* Ta3Nb4N7 (C2/m, no. 12): DFT (PBEsol) length of lattice vector a 13.39 Å, cell parameter along the b axis 3.091 Å, c lattice constant 7.677 Å, mass per unit volume 11.42 g cm⁻³, avg. NN distance r_NN 2.164 Å, conventional-cell β 112.1 deg
* YAlN2 (C2/m, no. 12): DFT (PBE) enthalpy of formation -1.29 eV/atom
* Cd2ZnS2Se (P3m1, no. 156): DFT-LDA V/N 23.4 A^3/atom
* Ge9Si5 (R3m), +1.6% biaxial strain in the (0001) plane, other dimensions held: DFT (PBEsol) avg. NN distance r_NN 2.420 Å, shortest Si nearest-neighbour distance 2.352 Å, longest Si–neighbour distance in the first coordination sphere 2.440 Å
* AlTaO4 (Pc): MS2 (remark: doubtful: it includes the strain energy of another functional's geometry) enthalpy of formation -3.06 eV/atom
* CdZn3S2Se2 (P3m1, no. 156), -3.6% equibiaxial strain in (0001): Stillinger-Weber (force field) V/N 21.4 A^3/atom
* SnIn2Te4, sheet: DFT (PBE) enthalpy of formation -0.26 eV/atom
* CaCd2As2 (P-3m1): MACE-MPA-0 (machine-learned potential) (remark: without LO-TO splitting) highest optical phonon frequency at Γ 161 cm⁻¹
* Li5In4 (P-3m1, no. 164): DFT (PBEsol) average DOS within approximately ±0.2 eV of the Fermi level 0.165 states/eV per atom
* Mo4Cr4CN7 (P3m1), +1.6% biaxial strain in the (0001) plane: PET-MAD-S 1.6 (machine-learned potential) E_strain 9.653 meV per atom, average in-plane stress (tensile positive) 10.79 GPa
* h-BN, uniaxially strained by +1.2% along [1-100]: HSE06@PBE calculated E_g^dir 4.793 eV; vs experiment: BN (hexagonal (h-BN), P63/mmc): smallest direct gap 6.4 eV (film, 300 K, photocurrent spectroscopy)
* BaAl2HfO6 (R32): r2SCAN meta-GGA enthalpy of formation -3.14 eV/atom
* Nowotny–Juza LiZnP, uniaxially strained by -0.5% along [001]: DFT (PBEsol) V/N 15.1 A^3/atom; vs experiment: unstrained LiZnP (F-43m): volume 16.08 Å³/atom (diffraction)
* Ga2TeSe, sheet, uniaxial Δa/a_0 = -1%, with a the shortest lattice vector: HSE06@PBE (remark: doubtful) ionization potential 5.84 eV
* Ba2TiTaO6 (P4/mmm, no. 123): SevenNet-l3i5 (machine-learned potential) polycrystalline shear modulus in the Voigt-Reuss-Hill approximation 88.54 GPa, aggregate Young's modulus Y (VRH) 222.6 GPa, elastic constant C11 297.7 GPa, elastic constant C12 99.74 GPa, elastic constant C13 87.93 GPa, elastic constant C33 238.6 GPa
* GaAlAsSb (R3m, no. 160), +2% equibiaxial strain in (10-10): DFT (PBEsol) (remark: without LO-TO splitting) highest optical phonon frequency at Γ 318 cm⁻¹
* BiSbSeTe2, sheet: revTPSS (remark: doubtful) electron affinity χ 4.54 eV
* CuPt-ordered GaAlAs2 (R3m), +1.5% uniaxial strain along [1-100]: HSE06@PBE calculated band gap 1.19 eV
* TiZrO4 (R-3m, no. 166): DFT (PBE) calculated band gap 1.58 eV; vs experiment: TiZrO4 (alloy, Pbcn): band gap 3.65 eV (diffuse reflectance at room temperature)
* Sn2GeSiO8 (Cmm2, no. 35), -2.4% equibiaxial strain in (010): DFT (PBE) calculated band gap 1.79 eV
* Mg4MnO5 (R-3m, no. 166), under uniaxial strain of +1.6% in the [0001] direction, other dimensions fixed: PBEsol+U calculated band gap 2.46 eV
* cubic perovskite BaZrO3, uniaxially strained by +0.75% along [001]: r2SCAN meta-GGA (remark: doubtful) hole conductivity effective mass (directional harmonic mean) 1.273 m₀
* NdFeO3 (Pm-3m), at 5 GPa: rigid-ion Morse (force field) (remark: not the ground state) V/N 11.7 A^3/atom; vs experiment: NdFeO3 (Pnma) at ambient pressure: volume 11.82 Å³/atom (293 K, diffraction)
* WMo3S8 (Cm, no. 8): PBE+D3(BJ) V/N 17.2 A^3/atom